Computed values

CsLaTe2 (C2/m)
functional: r²SCAN+rVV10
atomic volume: 42.6 Å³ per atom

Cd2InGaGe2N6 (P1)
functional: r2SCAN
atomic volume: 13.2 Å³ per atom

molybdenum oxytetrafluoride (MoOF₄) (No. 79)
functional: r²SCAN+rVV10
atomic volume: 13.2 Å³ per atom
lab value: MoOF4 (P21/c): volume = 15.25 Å³/atom (diffraction)

calcium scandium selenide (CaSc₂Se₄) (No. 166)
functional: HSE06+D3
atomic volume: 23.4 Å³ per atom